Relaxed structures from a DFT study of Ni on Hf's site in HfO2 (P42/nmc)

They can include metastable forms and reference structures, such as a clean host or a free molecule. Learned potentials proposed many of the starting structures, and made any amorphous part.

A periodic cell (Hf19NiO40, atomic moments summing to 1.9 μB), relaxed in r2SCAN with forces of up to 0.13 eV/Å left:
60
Lattice="3.5764 7.1528 -5.2019 3.5764 7.1528 5.2019 7.1528 -3.5764 -5.2019" pbc="T T T"
O 9.917 2.696 -8.111
O 8.058 4.425 -7.497
Hf 6.231 4.359 -6.584
Hf 9.825 4.489 -6.348
O 6.376 2.644 -5.539
O 9.766 2.581 -5.538
O 13.55 9.797 -5.51
O 6.282 6.053 -5.371
O 9.807 6.361 -5.416
O 4.411 4.29 -5.006
O 8.023 0.783 -4.935
O 8.205 4.446 -4.856
O 11.798 7.998 -4.943
O 7.932 7.997 -4.83
O 4.75 7.952 -4.704
Hf 8.068 2.581 -3.984
Hf 4.494 6.061 -3.966
Hf 8.073 9.849 -3.994
Hf 4.524 2.52 -3.925
Hf 11.553 6.253 -3.855
Hf 11.674 9.773 -3.872
Hf 7.971 -0.967 -3.842
Hf 8.029 6.213 -3.845
O 2.695 2.815 -3.081
O 6.304 2.517 -2.954
O 6.294 9.862 -2.994
O 9.842 9.898 -2.971
O 9.805 2.708 -2.889
O 6.208 -0.933 -2.819
O 9.803 6.289 -2.791
O 6.219 6.459 -2.772
O 4.592 4.487 -2.391
O 8.029 11.617 -2.385
O 8.072 0.8 -2.33
O 4.398 0.907 -2.269
O 7.953 4.555 -2.304
O 11.617 8.084 -2.337
O 8.057 8.096 -2.21
O 4.517 8.291 -2.093
Ni 6.288 8.183 -1.75
Hf 6.25 0.911 -1.387
Hf 2.738 4.425 -1.415
Hf 9.768 4.368 -1.367
Hf 6.274 11.484 -1.313
Hf 6.249 4.62 -1.154
Hf 9.874 7.876 -1.167
Hf 2.671 0.763 -1.125
O 6.377 9.531 -0.489
O 2.81 2.68 -0.426
O 6.23 2.657 -0.335
O 10.026 6.042 -0.243
O 6.279 6.335 -0.093
O 4.508 4.511 0.232
O 8.048 4.415 0.281
O 8.44 7.897 0.415
O 4.136 8.04 0.473
Hf 4.504 6.263 1.33
Hf 7.967 6.181 1.366
O 6.237 6.229 2.462
O 4.501 8.078 3.01

A periodic cell (Hf19NiO40, charge +1, atomic moments summing to 2.9 μB), relaxed in r2SCAN with forces of up to 0.34 eV/Å left:
60
Lattice="3.5764 7.1528 -5.2019 3.5764 7.1528 5.2019 7.1528 -3.5764 -5.2019" pbc="T T T"
O 9.827 2.753 -8.021
O 7.981 4.457 -7.556
Hf 6.25 4.561 -6.471
Hf 9.807 4.536 -6.444
O 6.249 2.734 -5.562
O 9.744 2.698 -5.471
O 6.014 6.362 -5.488
O 9.867 6.388 -5.467
O 13.661 9.944 -5.444
O 7.953 1.025 -5.009
O 4.373 4.331 -5.025
O 8.058 4.605 -4.986
O 7.944 8.097 -5.01
O 11.843 8.088 -4.976
Hf 4.473 2.538 -4.019
Hf 8.052 -0.626 -3.874
Hf 8.032 2.808 -3.937
Hf 4.423 5.975 -3.862
Hf 11.607 6.287 -3.941
Hf 7.988 6.37 -3.885
Hf 8.057 9.849 -3.909
Hf 11.642 9.839 -3.888
O 4.732 8.037 -3.639
O 2.695 2.49 -2.996
O 6.251 5.932 -2.957
O 6.303 10.208 -2.984
O 9.819 2.608 -2.88
O 6.221 2.757 -2.945
O 9.776 6.329 -2.874
O 9.834 9.643 -2.932
O 6.29 -1.038 -2.84
O 4.563 0.875 -2.418
O 7.984 0.921 -2.379
O 4.348 4.426 -2.371
O 8.053 4.392 -2.369
O 7.914 8.035 -2.371
O 11.667 7.971 -2.39
O 8.162 11.693 -2.386
O 4.692 8.048 -2.146
Hf 2.761 0.926 -1.449
Hf 9.779 4.435 -1.367
Hf 6.205 4.499 -1.375
Hf 6.313 11.589 -1.368
Hf 6.261 0.959 -1.324
Hf 2.614 4.505 -1.255
Hf 9.842 8.018 -1.342
Ni 6.445 7.977 -1.17
O 6.293 9.67 -0.362
O 2.414 2.634 -0.337
O 6.27 2.685 -0.295
O 10.098 6.114 -0.261
O 6.204 6.298 -0.297
O 4.432 4.458 0.211
O 8.045 4.452 0.221
O 8.261 7.904 0.197
O 4.206 8.056 0.354
Hf 8.099 6.171 1.309
Hf 4.475 6.26 1.289
O 6.306 6.356 2.281
O 4.448 8.013 2.985

A periodic cell (Hf47NiO96, charge -2, atomic moments summing to 1.9 μB), relaxed in r2SCAN:
144
Lattice="0 -7.1528 10.4038 7.1528 -10.7293 0 7.1528 10.7293 0" pbc="T T T"
O 8.035 -6.281 0.3
O 4.474 -6.25 0.283
O 4.488 -2.67 0.293
O 8.074 -2.692 0.301
O 11.581 -2.691 0.301
O 0.878 0.881 0.263
O 4.489 0.886 0.263
O 8.06 0.898 0.29
O 11.598 0.895 0.288
O 4.476 4.454 0.3
O 8.041 4.485 0.282
O 8.036 8.059 0.291
Hf 8.04 -8.083 1.313
Hf 4.46 -4.465 1.298
Hf 8.063 -4.487 1.308
Hf 11.608 -4.486 1.313
Hf 0.886 -0.877 1.322
Hf 4.481 -0.875 1.317
Hf 8.06 -0.891 1.302
Hf 11.606 -0.893 1.306
Hf 4.481 2.647 1.314
Hf 8.057 2.689 1.29
Hf 11.611 2.686 1.292
Hf 8.058 6.264 1.302
O 6.245 -7.969 2.282
O 9.836 -7.991 2.292
O 2.683 -4.488 2.276
O 6.258 -4.466 2.294
O 9.833 -4.423 2.296
O 6.273 -0.955 2.292
O 2.685 -0.937 2.293
O 9.832 -0.877 2.305
O 13.396 -0.949 2.29
O 9.833 2.692 2.286
O 6.273 2.777 2.282
O 6.26 6.272 2.296
O 7.969 -9.831 2.848
O 4.553 0.908 2.846
O 4.457 -6.22 2.887
O 8.06 -6.247 2.908
O 0.905 -2.673 2.907
O 4.461 -2.68 2.906
O 8.056 -2.709 2.898
O 11.611 -2.703 2.898
O 8.038 0.902 2.881
O 11.628 0.901 2.884
O 4.456 4.494 2.908
O 8.059 4.52 2.887
Ni 2.683 0.889 3.642
Hf 6.271 -9.844 3.921
Hf 9.834 -6.448 3.943
Hf 6.249 -6.258 3.862
Hf 2.682 -6.177 3.921
Hf 9.834 -2.78 3.932
Hf 6.267 -2.699 3.87
Hf 13.403 -2.694 3.871
Hf 2.684 -2.506 3.939
Hf 6.248 0.881 3.926
Hf 9.833 0.883 3.915
Hf 6.267 4.472 3.866
O 6.09 -11.663 4.868
O 6.102 -8.014 4.867
O 9.838 -4.593 4.899
O 6.257 -4.479 4.904
O 13.406 -4.474 4.904
O 2.671 -4.362 4.89
O 6.406 -0.942 4.876
O 9.832 -0.935 4.878
O 6.42 2.712 4.862
O 9.823 2.713 4.871
O 9.833 -8.202 4.973
O 2.684 -0.757 4.973
O 4.378 -9.838 5.513
O 8.028 -6.334 5.486
O 11.645 -6.336 5.486
O 4.388 -6.206 5.494
O 8.122 -2.75 5.504
O 11.545 -2.747 5.504
O 0.86 -2.617 5.489
O 4.487 -2.625 5.489
O 8.124 0.883 5.512
O 8.114 4.525 5.493
O 7.704 -9.845 5.575
O 4.81 0.89 5.576
Hf 8.074 -11.58 6.513
Hf 8.072 -8.107 6.505
Hf 11.593 -8.103 6.509
Hf 4.467 -8.029 6.462
Hf 8.055 -4.536 6.491
Hf 11.616 -4.534 6.487
Hf 0.898 -4.423 6.483
Hf 4.463 -4.427 6.488
Hf 4.446 -0.851 6.506
Hf 8.049 -0.93 6.468
Hf 11.62 -0.927 6.463
Hf 8.048 2.701 6.452
O 6.254 -11.639 7.495
O 2.679 -8.034 7.495
O 6.254 -8.015 7.493
O 6.256 -4.467 7.487
O 9.836 -4.475 7.501
O 13.412 -4.467 7.486
O 2.679 -4.447 7.501
O 6.261 -0.913 7.5
O 9.835 -0.908 7.498
O 6.262 2.713 7.489
O 9.837 -11.609 7.555
O 9.832 -8.041 7.55
O 8.053 -13.421 8.099
O 4.473 -9.823 8.095
O 8.056 -9.828 8.114
O 0.897 -6.242 8.077
O 4.465 -6.239 8.078
O 8.053 -6.229 8.094
O 11.615 -6.236 8.091
O 4.463 -2.698 8.1
O 8.045 -2.686 8.093
O 11.625 -2.685 8.091
O 4.459 0.901 8.115
O 8.042 0.897 8.095
Hf 6.255 -13.412 9.096
Hf 2.681 -9.819 9.084
Hf 6.244 -9.838 9.099
Hf 2.679 -6.275 9.073
Hf 6.251 -6.265 9.079
Hf 9.834 -6.252 9.112
Hf 13.418 -6.27 9.076
Hf 2.682 -2.715 9.116
Hf 6.26 -2.678 9.097
Hf 9.836 -2.663 9.078
Hf 6.272 0.893 9.096
Hf 9.834 -9.85 9.155
O 6.242 -15.214 10.088
O 9.826 -11.657 10.127
O 6.268 -11.621 10.097
O 2.685 -8.04 10.1
O 6.285 -8.048 10.095
O 9.828 -8.042 10.123
O 13.38 -8.05 10.096
O 2.682 -4.5 10.107
O 6.27 -4.478 10.088
O 9.83 -4.452 10.097
O 6.243 -0.886 10.098
O 9.84 -0.877 10.092

A periodic cell (Hf47NiO96), relaxed in r2SCAN:
144
Lattice="0 -7.1528 10.4038 7.1528 -10.7293 0 7.1528 10.7293 0" pbc="T T T"
O 4.491 -6.274 0.289
O 8.064 -6.268 0.298
O 4.492 -2.7 0.307
O 8.052 -2.672 0.301
O 11.6 -2.656 0.294
O 0.907 0.887 0.321
O 4.48 0.881 0.328
O 8.016 0.912 0.285
O 11.631 0.886 0.281
O 4.455 4.493 0.287
O 8.022 4.453 0.288
O 8.043 8.023 0.294
Hf 8.012 -8.061 1.315
Hf 4.453 -4.506 1.302
Hf 8.07 -4.455 1.284
Hf 11.616 -4.438 1.286
Hf 0.842 -0.914 1.288
Hf 4.515 -0.893 1.325
Hf 8.068 -0.873 1.298
Hf 11.61 -0.88 1.327
Hf 4.524 2.701 1.266
Hf 8.063 2.67 1.327
Hf 11.6 2.661 1.305
Hf 8.057 6.223 1.3
O 6.234 -8.039 2.312
O 2.676 -4.523 2.296
O 6.265 -4.478 2.307
O 9.845 -4.423 2.278
O 6.292 -0.911 2.32
O 9.835 -0.924 2.3
O 13.401 -0.865 2.319
O 2.66 -0.665 2.302
O 2.711 2.438 2.294
O 6.267 2.653 2.313
O 9.837 2.717 2.312
O 6.257 6.261 2.31
O 8.104 -6.35 2.877
O 4.478 -6.225 2.907
O 8.046 -2.72 2.903
O 11.641 -2.689 2.893
O 0.929 -2.604 2.873
O 4.423 -2.607 2.883
O 8.078 0.892 2.888
O 11.597 0.902 2.886
O 4.437 4.388 2.865
O 8.031 4.48 2.897
O 8.014 -9.771 3.004
O 4.51 0.807 3.007
Ni 2.689 0.888 3.475
Hf 6.277 -6.248 3.848
Hf 2.679 -6.18 3.937
Hf 9.84 -2.764 3.926
Hf 6.258 -2.695 3.853
Hf 13.417 -2.687 3.877
Hf 9.837 0.897 3.929
Hf 6.245 4.471 3.872
Hf 6.229 -9.818 3.984
Hf 9.85 -6.449 3.963
Hf 2.675 -2.497 3.967
Hf 6.295 0.876 3.985
O 9.877 -8.359 4.79
O 2.664 -0.588 4.794
O 6.117 -11.677 4.902
O 6.108 -7.957 4.909
O 9.876 -4.589 4.876
O 6.269 -4.476 4.912
O 13.413 -4.473 4.907
O 2.651 -4.354 4.889
O 6.423 -0.984 4.908
O 9.849 -0.912 4.899
O 6.408 2.738 4.899
O 9.826 2.699 4.911
O 4.441 -9.824 5.514
O 11.592 -6.356 5.471
O 8.128 -6.35 5.476
O 4.338 -6.184 5.523
O 8.178 -2.76 5.511
O 11.55 -2.743 5.504
O 0.932 -2.586 5.476
O 4.404 -2.598 5.477
O 8.084 0.884 5.513
O 8.14 4.531 5.517
O 7.633 -9.819 5.617
O 4.896 0.876 5.619
Hf 8.007 -11.554 6.524
Hf 7.999 -8.095 6.54
Hf 11.662 -8.118 6.517
Hf 4.444 -8.001 6.484
Hf 8.057 -4.533 6.497
Hf 11.617 -4.527 6.487
Hf 0.915 -4.41 6.494
Hf 4.448 -4.41 6.507
Hf 8.072 -0.941 6.474
Hf 11.615 -0.922 6.47
Hf 4.507 -0.848 6.536
Hf 8.069 2.712 6.477
O 9.83 -11.588 7.449
O 6.231 -11.65 7.53
O 2.682 -8.05 7.537
O 9.836 -8.078 7.453
O 6.222 -7.994 7.533
O 6.255 -4.481 7.49
O 9.839 -4.522 7.507
O 13.42 -4.499 7.491
O 2.679 -4.399 7.519
O 6.292 -0.931 7.529
O 9.845 -0.931 7.519
O 6.289 2.704 7.527
O 8.037 -13.406 8.093
O 4.467 -9.841 8.103
O 8.031 -9.822 8.124
O 8.04 -6.264 8.092
O 11.629 -6.273 8.088
O 0.922 -6.239 8.114
O 4.443 -6.226 8.118
O 4.475 -2.665 8.091
O 8.056 -2.726 8.096
O 11.624 -2.739 8.091
O 4.478 0.889 8.122
O 8.06 0.873 8.098
Hf 6.253 -13.42 9.103
Hf 2.687 -9.847 9.097
Hf 6.223 -9.844 9.13
Hf 9.83 -9.818 9.114
Hf 2.682 -6.288 9.148
Hf 6.239 -6.265 9.103
Hf 13.429 -6.263 9.087
Hf 9.838 -6.238 9.084
Hf 2.676 -2.704 9.101
Hf 6.269 -2.67 9.096
Hf 9.844 -2.687 9.085
Hf 6.296 0.894 9.105
O 6.292 -15.213 10.114
O 6.274 -11.635 10.115
O 9.82 -11.617 10.079
O 2.685 -8.079 10.142
O 6.239 -8.051 10.13
O 13.46 -8.052 10.123
O 9.805 -8.023 10.089
O 2.702 -4.471 10.126
O 6.194 -4.463 10.104
O 9.845 -4.474 10.114
O 6.247 -0.888 10.117
O 9.845 -0.913 10.117

A periodic cell (Hf47NiO96, charge +4), relaxed in r2SCAN:
144
Lattice="0 -7.1528 10.4038 7.1528 -10.7293 0 7.1528 10.7293 0" pbc="T T T"
O 4.536 -2.9 0.205
O 11.681 -2.679 0.249
O 11.649 0.819 0.245
O 4.527 4.523 0.235
O 8.091 7.971 0.233
O 4.49 -6.362 0.292
O 8.194 -6.39 0.265
O 8.013 -2.741 0.32
O 4.527 0.787 0.345
O 7.943 0.833 0.29
O 8.016 4.376 0.303
O 1.092 0.854 0.416
Hf 4.564 -1.109 1.135
Hf 4.58 2.671 1.092
Hf 8.063 -4.6 1.222
Hf 0.869 -1.013 1.236
Hf 8.039 6.189 1.248
Hf 11.675 -4.469 1.309
Hf 8.043 -0.955 1.319
Hf 11.645 -0.935 1.319
Hf 8.034 2.594 1.33
Hf 11.619 2.577 1.295
Hf 7.99 -8.112 1.365
Hf 4.519 -4.614 1.361
O 9.942 -7.842 2.303
O 6.317 -4.513 2.332
O 9.828 -4.379 2.312
O 9.863 -0.914 2.307
O 2.752 -0.766 2.261
O 13.477 -0.774 2.332
O 6.201 2.398 2.317
O 9.853 2.674 2.346
O 6.31 6.354 2.324
O 6.231 -8.087 2.35
O 2.658 -4.506 2.36
O 6.113 -0.651 2.391
O 4.474 -2.708 2.773
O 0.944 -2.587 2.826
O 3.542 1.745 2.84
O 4.478 -6.251 2.921
O 8.088 -6.279 2.869
O 11.668 -2.596 2.892
O 7.966 -2.466 2.93
O 8.148 0.87 2.899
O 11.646 0.888 2.863
O 7.977 4.348 2.906
O 4.537 4.614 2.873
O 8.179 -9.526 3.105
O 2.762 -0.695 3.704
Hf 6.289 -9.82 3.907
Hf 2.66 -6.376 3.872
Hf 9.891 -6.113 3.882
Hf 2.692 -2.926 3.871
Hf 6.199 -2.615 3.918
Hf 9.816 -2.613 3.855
Hf 13.455 -2.642 3.885
Hf 6.44 0.903 3.93
Hf 9.925 0.903 3.919
Hf 6.291 -6.228 3.962
Hf 6.242 4.508 3.998
Ni 9.649 -9.627 4.255
O 9.664 -7.917 4.93
O 2.676 -4.637 4.942
O 6.098 -4.375 4.911
O 9.843 -4.367 4.931
O 13.501 -4.402 4.932
O 9.831 -0.863 4.949
O 6.065 2.647 4.909
O 6.39 -11.594 4.971
O 6.431 -8.085 4.959
O 6.134 -0.853 4.995
O 9.812 2.654 4.984
O 4.525 -9.818 5.449
O 1.13 -2.637 5.435
O 4.214 -2.599 5.413
O 4.083 0.848 5.383
O 4.585 -6.319 5.524
O 11.572 -6.214 5.471
O 7.959 -6.135 5.49
O 7.983 -2.639 5.487
O 11.686 -2.637 5.492
O 7.938 0.91 5.468
O 7.94 4.423 5.538
O 8.375 -9.934 5.574
Hf 11.582 -8.05 6.452
Hf 8.035 -7.959 6.481
Hf 0.91 -4.468 6.496
Hf 4.469 -4.482 6.488
Hf 8.031 -4.391 6.537
Hf 11.588 -4.414 6.525
Hf 8.06 -0.88 6.526
Hf 11.592 -0.858 6.493
Hf 7.943 -11.687 6.613
Hf 4.486 -8.053 6.587
Hf 4.534 -0.897 6.563
Hf 8.066 2.682 6.594
O 9.831 -11.706 7.359
O 9.821 -8.104 7.531
O 6.252 -4.479 7.52
O 9.806 -4.503 7.542
O 13.41 -4.522 7.53
O 2.678 -4.431 7.502
O 9.841 -0.891 7.537
O 6.215 2.659 7.512
O 6.165 -11.69 7.589
O 2.694 -8.055 7.585
O 6.275 -8.074 7.566
O 6.302 -0.895 7.574
O 4.509 -2.659 8.024
O 4.475 0.827 8.027
O 8.004 -13.424 8.056
O 8.016 -9.978 8.096
O 4.469 -9.851 8.062
O 4.468 -6.284 8.119
O 8.044 -6.327 8.078
O 11.591 -6.301 8.055
O 11.588 -2.799 8.108
O 8.061 -2.696 8.092
O 8.061 0.895 8.066
O 0.911 -6.314 8.159
Hf 2.691 -2.739 9.046
Hf 6.224 -13.54 9.1
Hf 2.686 -9.962 9.102
Hf 6.249 -9.986 9.124
Hf 9.815 -9.857 9.063
Hf 6.266 -6.353 9.118
Hf 9.821 -6.339 9.087
Hf 13.366 -6.312 9.05
Hf 9.816 -2.799 9.146
Hf 6.259 -2.693 9.093
Hf 6.259 0.86 9.091
Hf 2.702 -6.35 9.186
O 9.824 -11.647 10.042
O 6.359 -11.784 10.147
O 9.777 -8.1 10.14
O 13.544 -8.069 10.127
O 2.892 -4.516 10.065
O 6.202 -4.502 10.098
O 9.803 -1.006 10.14
O 6.312 -0.912 10.137
O 6.335 -15.3 10.166
O 2.774 -8.18 10.205
O 6.215 -8.174 10.154
O 9.808 -4.576 10.164

A periodic cell (Hf47NiO96, charge -3, atomic moments summing to 1 μB), relaxed in r2SCAN:
144
Lattice="0 -7.1528 10.4038 7.1528 -10.7293 0 7.1528 10.7293 0" pbc="T T T"
O 0.92 0.862 0.175
O 4.499 0.88 0.198
O 8.079 -6.303 0.326
O 4.478 -6.248 0.281
O 4.526 -2.713 0.279
O 8.108 -2.703 0.313
O 11.563 -2.669 0.312
O 8.052 0.903 0.298
O 11.562 0.934 0.289
O 4.485 4.445 0.287
O 8.001 4.509 0.28
O 8.004 8.081 0.277
Hf 8.079 -8.146 1.319
Hf 4.488 -4.469 1.323
Hf 8.086 -4.507 1.327
Hf 11.64 -4.473 1.314
Hf 4.501 -0.882 1.284
Hf 8.091 -0.89 1.303
Hf 11.615 -0.858 1.295
Hf 0.927 -0.841 1.341
Hf 4.526 2.636 1.264
Hf 8.076 2.711 1.281
Hf 11.633 2.711 1.323
Hf 8.076 6.303 1.29
O 2.714 -1.103 2.227
O 6.307 -1.103 2.238
O 6.273 -7.951 2.277
O 9.894 -7.963 2.278
O 2.69 -4.516 2.282
O 6.276 -4.544 2.291
O 9.861 -4.542 2.325
O 13.404 -1.049 2.26
O 9.854 -0.91 2.326
O 9.839 2.588 2.271
O 6.284 2.713 2.29
O 6.302 6.275 2.28
O 7.934 -9.859 2.689
O 4.634 0.746 2.71
O 4.434 -6.263 2.884
O 4.496 -2.766 2.915
O 8.094 -2.793 2.91
O 11.598 -2.785 2.913
O 0.916 -2.711 2.936
O 8.031 0.841 2.881
O 11.665 0.873 2.881
O 4.547 4.54 2.867
O 8.083 4.466 2.868
O 8.08 -6.26 2.963
Hf 9.926 -6.327 3.847
Hf 6.332 -9.813 3.868
Hf 6.269 -6.238 3.892
Hf 2.686 -6.107 3.935
Hf 9.846 -2.754 3.947
Hf 13.411 -2.656 3.883
Hf 6.296 -2.645 3.89
Hf 2.722 -2.475 3.887
Hf 9.85 0.911 3.92
Hf 6.271 0.951 3.885
Ni 3.436 1.637 3.915
Hf 6.313 4.503 3.882
O 5.979 -11.594 4.824
O 5.972 -8.042 4.822
O 6.434 -0.846 4.836
O 9.78 2.771 4.843
O 9.774 -4.59 4.942
O 13.364 -4.459 4.891
O 6.185 -4.439 4.888
O 2.643 -4.284 4.915
O 9.784 -0.938 4.877
O 6.469 2.723 4.866
O 9.673 -7.906 5.124
O 2.639 -0.943 5.146
O 7.801 -13.315 5.53
O 4.22 -9.811 5.542
O 11.698 -6.296 5.475
O 4.337 -6.155 5.48
O 8.044 -2.725 5.507
O 11.505 -2.731 5.524
O 4.595 -2.571 5.499
O 4.626 0.945 5.513
O 8.17 0.922 5.517
O 8.09 4.586 5.469
O 7.711 -9.811 5.556
O 7.718 -6.29 5.579
Hf 4.45 -7.982 6.421
Hf 8.051 2.747 6.431
Hf 8.089 -11.542 6.518
Hf 8.061 -8.065 6.545
Hf 11.556 -8.029 6.546
Hf 8.01 -4.509 6.5
Hf 11.602 -4.501 6.499
Hf 0.878 -4.369 6.485
Hf 4.464 -4.372 6.473
Hf 8.026 -0.89 6.451
Hf 11.604 -0.88 6.463
Hf 4.367 -0.824 6.53
O 6.238 -11.642 7.488
O 2.677 -8.021 7.487
O 6.2 -8.027 7.484
O 9.809 -4.483 7.511
O 13.396 -4.479 7.5
O 2.666 -4.438 7.495
O 6.229 -4.424 7.511
O 6.236 -0.88 7.469
O 9.808 -0.931 7.502
O 6.249 2.715 7.467
O 9.803 -11.546 7.646
O 9.82 -8.07 7.62
O 0.888 -6.258 8.034
O 4.462 -6.222 8.039
O 8.049 -13.428 8.116
O 4.451 -9.884 8.095
O 8.028 -9.807 8.121
O 8.039 -6.253 8.114
O 11.594 -6.255 8.085
O 4.425 -2.652 8.094
O 8.021 -2.676 8.096
O 11.612 -2.715 8.104
O 4.455 0.916 8.111
O 8.033 0.91 8.087
Hf 2.676 -6.28 9.04
Hf 13.423 -6.254 9.049
Hf 6.241 -13.419 9.1
Hf 6.215 -9.857 9.097
Hf 2.665 -9.826 9.07
Hf 6.221 -6.274 9.073
Hf 9.816 -6.231 9.143
Hf 6.233 -2.667 9.09
Hf 9.808 -2.642 9.07
Hf 6.261 0.916 9.089
Hf 9.819 -9.842 9.178
Hf 2.663 -2.707 9.159
O 6.258 -15.222 10.093
O 6.309 -11.642 10.096
O 2.729 -8.052 10.074
O 6.287 -8.053 10.072
O 13.321 -8.014 10.071
O 2.697 -4.513 10.102
O 6.262 -4.474 10.088
O 9.773 -4.421 10.098
O 6.199 -0.867 10.081
O 9.807 -0.869 10.101
O 9.848 -11.654 10.17
O 9.82 -8.02 10.152

A periodic cell (Hf47NiO96, charge -1, atomic moments summing to 2.9 μB), relaxed in r2SCAN:
144
Lattice="0 -7.1528 10.4038 7.1528 -10.7293 0 7.1528 10.7293 0" pbc="T T T"
O 4.479 -6.264 0.301
O 8.043 -6.257 0.289
O 4.48 -2.686 0.285
O 8.046 -2.676 0.307
O 11.624 -2.675 0.307
O 0.897 0.894 0.291
O 4.468 0.889 0.291
O 8.05 0.895 0.292
O 11.623 0.893 0.293
O 4.474 4.472 0.29
O 8.04 4.464 0.3
O 8.038 8.044 0.288
Hf 8.069 -8.05 1.298
Hf 4.468 -4.468 1.302
Hf 8.051 -4.477 1.305
Hf 11.619 -4.475 1.306
Hf 0.915 -0.89 1.299
Hf 4.448 -0.894 1.299
Hf 8.038 -0.879 1.32
Hf 11.631 -0.878 1.321
Hf 4.449 2.675 1.298
Hf 8.038 2.67 1.317
Hf 11.633 2.67 1.315
Hf 8.049 6.26 1.302
O 6.292 -8.1 2.309
O 9.835 -7.839 2.261
O 2.682 -4.507 2.297
O 6.259 -4.471 2.306
O 9.835 -4.436 2.303
O 2.681 -1.103 2.262
O 9.835 -0.87 2.299
O 6.225 -0.843 2.312
O 13.443 -0.839 2.313
O 6.227 2.625 2.309
O 9.836 2.659 2.294
O 6.258 6.258 2.304
O 8.169 -9.835 2.897
O 4.479 -6.285 2.889
O 8.024 -6.219 2.908
O 0.871 -2.725 2.906
O 4.493 -2.724 2.905
O 8.038 -2.656 2.894
O 11.63 -2.657 2.893
O 4.347 0.89 2.897
O 8.035 0.893 2.902
O 11.635 0.893 2.903
O 8.04 4.444 2.888
O 4.494 4.511 2.909
Hf 6.328 -9.837 3.902
Hf 9.835 -6.363 3.904
Hf 2.683 -6.224 3.912
Hf 6.249 -6.249 3.898
Hf 6.266 -2.694 3.899
Hf 9.834 -2.72 3.919
Hf 13.402 -2.697 3.898
Hf 2.682 -2.583 3.901
Ni 2.682 0.888 3.889
Hf 6.188 0.892 3.901
Hf 9.835 0.892 3.892
Hf 6.27 4.483 3.897
O 6.181 -11.658 4.892
O 9.835 -8.191 4.91
O 6.194 -8.016 4.896
O 6.26 -4.472 4.925
O 9.835 -4.514 4.896
O 13.412 -4.472 4.925
O 2.682 -4.43 4.891
O 6.325 -0.928 4.897
O 9.838 -0.905 4.897
O 2.684 -0.757 4.911
O 6.337 2.714 4.89
O 9.834 2.691 4.892
O 4.449 -9.835 5.504
O 7.806 -9.839 5.542
O 8.087 -6.302 5.494
O 11.587 -6.302 5.49
O 4.429 -6.229 5.495
O 8.092 -2.712 5.501
O 11.578 -2.714 5.5
O 0.929 -2.643 5.489
O 4.434 -2.643 5.492
O 4.713 0.893 5.543
O 8.071 0.892 5.504
O 8.092 4.501 5.494
Hf 8.041 -11.598 6.509
Hf 8.045 -8.08 6.508
Hf 11.627 -8.077 6.507
Hf 4.471 -8.041 6.477
Hf 8.06 -4.5 6.498
Hf 11.61 -4.5 6.499
Hf 0.903 -4.443 6.497
Hf 4.462 -4.443 6.498
Hf 4.475 -0.866 6.511
Hf 8.05 -0.9 6.482
Hf 11.621 -0.9 6.479
Hf 8.049 2.688 6.475
O 6.249 -11.642 7.509
O 9.833 -11.631 7.511
O 9.837 -8.05 7.512
O 2.684 -8.038 7.498
O 6.253 -8.035 7.512
O 2.683 -4.46 7.505
O 6.261 -4.47 7.499
O 9.835 -4.487 7.513
O 13.41 -4.473 7.499
O 6.267 -0.908 7.512
O 9.836 -0.892 7.505
O 6.267 2.696 7.509
O 8.045 -13.42 8.097
O 4.474 -9.833 8.094
O 8.053 -9.842 8.11
O 11.621 -6.258 8.097
O 0.895 -6.244 8.093
O 4.471 -6.245 8.093
O 8.049 -6.25 8.099
O 4.473 -2.695 8.098
O 8.055 -2.697 8.1
O 11.616 -2.701 8.099
O 4.465 0.896 8.11
O 8.044 0.895 8.094
Hf 6.25 -13.415 9.102
Hf 2.682 -9.84 9.086
Hf 6.251 -9.834 9.111
Hf 9.835 -9.828 9.129
Hf 2.682 -6.268 9.084
Hf 6.258 -6.26 9.097
Hf 9.836 -6.252 9.109
Hf 13.412 -6.26 9.095
Hf 2.683 -2.687 9.1
Hf 6.268 -2.686 9.103
Hf 9.836 -2.683 9.108
Hf 6.268 0.897 9.111
O 6.255 -15.205 10.105
O 6.258 -11.624 10.107
O 9.833 -11.627 10.11
O 2.68 -8.047 10.095
O 6.264 -8.045 10.109
O 9.834 -8.041 10.113
O 13.414 -8.043 10.111
O 2.686 -4.482 10.097
O 6.258 -4.475 10.107
O 9.838 -4.469 10.111
O 6.258 -0.894 10.107
O 9.836 -0.892 10.106
